hexagonal SrLa2Cu3Ag3 (P-62m, no. 189), +0.8% uniaxial strain parallel to [11-20] by PET-MAD-S 1.6 (machine-learned potential) => volume 23.1 Å³ per atom
hexagonal MoN (P63/mmc, no. 194) by HSE12 => volume 9.7 Å³ per atom [expt.: MoN (P63mc): volume = 10.01 Å³/atom (diffraction)]
C22H2F10O2Se3 (P-1) by HSE06+D3(BJ) (remark: doubtful: the cell isn't fully relaxed) => volume 13.5 Å³ per atom
rhombohedral Ba3Mo2O9 (R-3m, no. 166) by HSE06 => volume 14.1 Å³ per atom